We ran DFT-PBEsol on the (11-20) facet of Pd-Ag compound PdAg3 in P-6m2 (slab thickness = 5.6 Å) and found that its work function is 4.34 eV.
As measured, Cs3Sb2Cl9 (P321) has a = 7.633, c = 9.345 Å (diffraction). When α-Cs3Sb2Cl9 in P321 is calculated with DFT-PBEsol, the lattice constant a is 7.525 Å and the lattice constant c is 9.221 Å.
When a sheet of GeBi2Te4 in R-3m (1 layer) is calculated with SCAN, the ionization energy is 5.29 eV.
We ran DFT-PBEsol on an Al_Ge center (site 1 of 2) in Ge2STe in Cm (1 out of 18) (remark: doubtful) and found that its substitution energy is -0.49 eV.
We ran DFT (r2SCAN) on the (110) facet of Fe-Co-Pt compound FeCo2Pt in Pmmm (slab thickness = 8.4 Å) and found that its density of states within about 0.2 eV of the Fermi level is 0.806 states/eV per atom, its spin polarisation near the Fermi level is -65.01 % and its largest spin moment on one atom is 3.119 μB.
When the (110) facet of titanium tin sulfide (TiSnS4) in Imma (slab thickness = 5.0 Å) is calculated with RPBE, the electron affinity is 5.10 eV.
We ran HSEsol on the (11-20) As3Ga5P2 surface in R3m (slab thickness = 7.9 Å) and found that its ionization energy is 5.55 eV.
We ran PBE+D3(BJ) on a sheet of WSTe in R3m (2 layers) and found that its mean distance to the nearest neighbour is 2.525 Å, its height between the outermost atoms is 9.840 Å and its mean spacing of the layers is 6.432 Å.
We ran r²SCAN+rVV10 on the (001) Ge2O6Ti surface in C2 (slab thickness = 17.6 Å) (remark: doubtful: it includes the strain energy of another functional's geometry) and found that its surface energy is 0.56 J/m2.
We ran DFT-PBEsol on the (001) facet of titanium molybdenum silicide (TiMo2Si6) in C222 (slab thickness = 19.4 Å) and found that its density of states within about 0.2 eV of the Fermi level is 0.444 states/eV per atom.
When the (0001) lonsdaleite-type tin surface (H-terminated 7.6 Å slab) is calculated with DFT (r2SCAN), the electron affinity is 4.29 eV.
We ran DFT (LDA) on the (11-20) facet of magnesium mercury sulfide (MgHgS2) in R3m (slab thickness = 6.1 Å) and found that its calculated band gap is 1.75 eV.
When the (110) surface of TiNbRu2 in P4/mmm (6.5 Å film) is calculated with DFT (r2SCAN), the calculated band gap is 0.00 eV.
We ran HSE06@PBE on a neutral Te vacancy (3-fold site) in a sheet of GeSb2Se2Te2 (28-atom cell) and found that its calculated widest gap near the Fermi level is 0.858 eV and its calculated gap between filled and empty levels is 0.858 eV.
When PtNiGeSi in P4mm is calculated with DFT-PBEsol, the lattice constant a is 3.315 Å, the lattice constant c is 4.948 Å, the density is 10.82 g/cm³, the mean distance to the nearest neighbour is 2.432 Å and the shortest distance between two atoms is 2.411 Å.
We ran DFT (r2SCAN) on O6PbSrTiZr in I-4 and found that its formation energy is -3.06 eV/atom.
When Sb4S3Se3 in Pm is calculated with PBE+D3(BJ), the mean electron effective mass is 0.42 m_e.
We ran hybrid DFT (HSE06) on a 2D slab of HfSe2 (hafnium diselenide) and found that its calculated band gap is 1.32 eV.
When a Sb_Sn center in Na-Zn-Sn compound Na6ZnSn2 in C2/m (with 25% antimony) is calculated with vdW-DF-C09, the density of states within about 0.4 eV of the Fermi level is 0.230 states/eV per atom.
When the (110) InO6PSr2 surface in Fm-3m (slab thickness = 10.9 Å) is calculated with PBEsol+D3(BJ), the ionization energy is 5.26 eV.
We ran DFT-PBE on the (001) facet of AgTcO4 (silver pertechnetate) in I41/a (slab thickness = 11.1 Å) and found that its electron affinity is 5.71 eV.
We ran DFT-PBE on a Se_Sb center in indium aluminum antimonide (InAlSb2) in P-4m2 (1 out of 16) (remark: doubtful) and found that its substitution energy is -0.44 eV.
When a neutral V_Te center in chalcopyrite silver indium telluride (vs. pure elements, 32 atoms/cell) is calculated with r²SCAN+D4 (remark: doubtful: it includes the strain energy of another functional's geometry), the formation energy is 2.11 eV.
When aluminum gallium oxide (AlGaO3) in R3c is calculated with SevenNet-l3i5 (machine-learned potential), the formation energy is -2.41 eV/atom.
When the (110) surface of B2 YIr in Pm-3m (9.6 Å film) is calculated with DFT-PBEsol (remark: doubtful), the density of states within about 0.2 eV of the Fermi level is 0.511 states/eV per atom.
When a 2D slab of BiSbSe3 is calculated with PBEsol+D3(BJ), the electron affinity is 5.12 eV.
When gold bismuth telluride (AuBiTe4) in P2/m is calculated with DFT-PBEsol, the lowest optical phonon at the zone centre (negative if imaginary) is 33.17 cm⁻¹.
When a neutral V_N center in sinoite (disilicon dinitride oxide) (vs. pure elements, 30 atoms/cell) is calculated with PBE+D3 (remark: doubtful: it includes the strain energy of another functional's geometry), the formation energy is 5.55 eV.
When the (110) thortveitite-type indium germanate surface in C2/m (slab thickness = 5.3 Å) is calculated with DFT-PBE, the electron affinity is 5.84 eV.
When a neutral V_O center (site 5 of 8) in scandium zinc indium oxide (Sc3Zn2InO8) in Cm (28-site supercell) is calculated with DFT-PBE, the calculated widest gap near the Fermi level is 1.518 eV and the calculated gap between filled and empty levels is 1.518 eV.
Experimentally, GeSe (Pnma) has an electron affinity of 4.27 eV (ionisation energy less the band gap). When a 2D slab of α-germanium selenide (1-layer-thick film) is calculated with HSE06@PBE, the electron affinity is 3.14 eV.
When the (100) surface of ZrSiTe in P4/nmm (9.2 Å film) is calculated with DFT-PBE, the work function is 4.37 eV.